r2SCAN+rVV10 predicts that BaPtAl (R3̄m) (remark: the magnetic order is undecided) has a net moment of 0.07 μB/atom.

r²SCAN gives NaIn₂O₄ (Fd3̄m) a net moment of 0.14 μB/atom.

r2SCAN+rVV10 predicts that ZnGa₂GeAs₄ (I4̄) has a net moment of 0.00 μB/atom.

HSE predicts that Y₁₂AgNb₃O₂₈ (P2) has a net moment of 0.00 μB/atom.

GGA-PBEsol predicts that Rh (Cm) has a net moment of 0.00 μB/atom.

r²SCAN predicts that MnZn2P2 (P-3m1) has a net moment of 0.00 μB/atom.

r2SCAN+U gives Ba₄Sr₂Mg₂MnHfMo₂O₁₈ (Immm) a net moment of 0.00 μB/atom.

r²SCAN gives TiV₂O₇ (C2/c) a net moment of 0.00 μB/atom.

r2SCAN+rVV10 gives ReTeSe (P1̄) a net moment of 0.00 μB/atom.

r²SCAN gives RhIrSb (Pnma) a net moment of 0.00 μB/atom.

HSEsol gives Li₄Sr₂CaSi₂N₆ (C2/m) a net moment of 0.00 μB/atom.

r2SCAN+rVV10 predicts that SrAg₃Au₂ (P4/nmm) has a net moment of 0.00 μB/atom.

r²SCAN predicts that Zr₄SnB₂N₂ (P6̄m2) has a net moment of 0.00 μB/atom.

r²SCAN gives K8Zn4Ge4O15 (P21) a net moment of 0.00 μB/atom.

r2SCAN+U predicts that KCu₃Ni₃Ga(P₂O₇)₄ (P1) has a net moment of 0.02 μB/atom.

r²SCAN predicts that Nb₄Rh₁₇Te₄ (Amm2) has a net moment of 0.00 μB/atom.

r²SCAN gives Ni₈IrAl₈Si₂ (R3̄m) a net moment of 0.00 μB/atom.

r2SCAN+rVV10 predicts that Cs₂HgSnS₄ (P2₁/c) has a net moment of 0.00 μB/atom.

r²SCAN gives Ag₃SO₄ (Fm3̄m) a net moment of 0.00 μB/atom.

r2SCAN+rVV10 gives K₂CaTiO₄ (Pbcm) a net moment of 0.00 μB/atom.

r²SCAN gives RaCuAl₄Si₂ (R3̄m) a net moment of 0.00 μB/atom.

r²SCAN predicts that TiGe (Cmcm) has a net moment of 0.00 μB/atom.

r2SCAN+rVV10 predicts that Cs2Mg2(NH2)Br5 (Amm2) has a net moment of 0.00 μB/atom.

r²SCAN predicts that K₂ZrO₂(O₂) (Pbcn) has a net moment of 0.00 μB/atom.

r2SCAN+rVV10 predicts that HgIn2SnP4 (P-42m) has a net moment of 0.00 μB/atom.

r²SCAN predicts that Ba3NiNb2O9 (P-3m1) has a net moment of 0.00 μB/atom. Experiment gives it a saturation moment per atom of 0.1467 μB (polycrystal, in a saturating field, 1.4 K, high-field DC magnetization).

r²SCAN gives Zr₅C₄N (I4/m) a net moment of 0.00 μB/atom.

r²SCAN gives VS (Imm2) a net moment of 1.50 μB/atom.

r2SCAN+rVV10 gives Sc2HfPt3SnSb2 (I-4m2) a net moment of 0.00 μB/atom.

r²SCAN gives Ni₄O₃ (Pm3̄m) a net moment of 0.00 μB/atom.

r²SCAN predicts that ZnSnP₂ (P4̄m2) has a net moment of 0.00 μB/atom.

r²SCAN gives W3CrTc8Si4 (Pm-3m) a net moment of 0.00 μB/atom.